crystal; symmetry; case; functional; remark; theoretical band gap [eV]; experimental value
rhombohedral MgO3Zn2; R3; -; PBEsol; -; 1.42; MgO3Zn2 (alloy, P63mc): band gap 3.99 eV (film, optical transmission)
monoclinic N2O3Rb2S3; Pm; -; HSE06@PBE; -; 2.26; -
orthorhombic Ag3Al2Cu3; Pmm2; -; PBEsol; -; 0.00; -
InGaSe2; -; sheet; HSE06@PBE; -; 2.12; -
orthorhombic ordered Mg0.5Zn0.5SnO2; Imm2; at 3 GPa; LDA; -; 1.25; -
trigonal B3PSb2; P3m1; +2% (0001) biaxial strain; HSE06+D3(BJ); -; 1.15; -
trigonal ordered Ga0.5Al0.5N; P3m1; -; HSE06@PBE; -; 3.99; -
trigonal F6Rb2Sn; P-3; applied [0001]–[1-100] shear of +5.4%; PBE; -; 5.19; -
cubic Mn2SnW; Fm-3m; -; LDA; -; 0.00; -
hexagonal AgLi2P; P63/mmc; at 1.5 GPa; PBE; -; 0.00; -
rhombohedral AlGaSe2Te; R3m; in the SbGaSe2Te lattice; r2SCAN+D3(BJ)-ATM; -; 0.00; -
orthorhombic ordered TiSn0.5Si0.5O4; Pmmm; at 16 GPa; PBE; -; 1.40; -
monoclinic AsB2Ga2Sb3; Pm; -; PBE; doubtful: so small a gap may close between the k-points; 0.09; -
trigonal Mg2Sb2Sr; P-3m1; -; PBEsol+D3(BJ); -; 0.97; -
C14 Laves phase Fe2Nb; P63/mmc; +1% (0001) biaxial strain; RPBE; -; 0.00; -
tetragonal ordered AlTa0.5Nb0.5O4; I-4; -; LAK; -; 3.57; -
cubic Li2S; Fm-3m; in the Li2Se lattice; GW (G₀W₀@PBE); -; 5.13; -
NiAs-type MnSe; -; -; PBE; doubtful: the gap is so narrow that the bands may be crossed or inverted; 0.07; MnSe (NaCl type, Fm-3m): band gap 2.5 eV
In2Te2S; R-3m; -; LDA; -; 0.00; -
InGaN2; P3m1; -1% uniaxial strain along [11-20]; PBE0@PBE; -; 1.93; In0.5Ga0.5N (alloy, wurtzite, P63mc): band gap 1.75 eV (film, 295 K, optical absorption)
InGa3Se4; P3m1; on the lattice of InGa3S4; r2SCAN; -; 1.10; -
cubic F3HgRb; Pm-3m; -; AM05; -; 0.50; -
LaInO3; R-3c; +2% uniaxial strain along [0001]; r2SCANh; -; 4.48; -
tetragonal Pb3S4Sn; P4/mmm; +1.6% (110) biaxial strain; LDA; -; 0.00; -
cubic AlSb; F-43m; +3% (110) biaxial strain; HSE06@PBE; -; 1.29; unstrained AlSb (zincblende, F-43m): band gap 1.62 eV
hexagonal HgTe; P63mc; -; revPBE+D3; -; 0.00; HgTe (phase not stated): band gap 0.0 eV (zero-gap material)
InAlAsSb; P3m1; on the lattice of InAlPSb; PBEsol; doubtful: the gap is so narrow that the bands may be crossed or inverted; 0.14; -
trigonal ordered ZnS0.5Se0.5; P3m1; -; PBE0; -; 3.53; -
BaSrZr2O6; P4/mmm; -; PBE; -; 3.32; -
MgZn3O4; P3m1; +2.4% biaxial strain in the (0001) plane; PBE0@PBE; -; 3.66; MgZn3O4 (alloy, P63mc): band gap 3.83 eV (film, optical absorption)
GeSb2SeTe3; -; sheet; PBE; -; 0.27; -
CaTiO3; R3m; -; PBEsol+U; -; 2.54; CaTiO3 (Pnma): band gap 3.51 eV (powder, 295 K, UV-vis)